First-principles data

A15 Fe, +2.4% biaxial strain in (001), no Poisson relaxation; GGA-PBEsol (remark: without LO-TO splitting); highest-frequency Γ mode without LO–TO splitting 353 cm-1
Al2 Ga1 N3 in P-3m1, under +2.4% shear between [0001] and [1-100]; HSE06; calculated VBM–CBM gap 4.09 eV; vs experiment: Al2 Ga1 N3 (alloy, P63mc): band gap 4.87 eV (film, optical transmittance and reflectance)
Sr2Ag in I4/mmm, on the lattice of Ba2Ag; WC; average electron speed at the Fermi level 3.978 10⁵ m/s
InSnGaF6 in P3; HSE06; calculated VBM–CBM gap 3.93 eV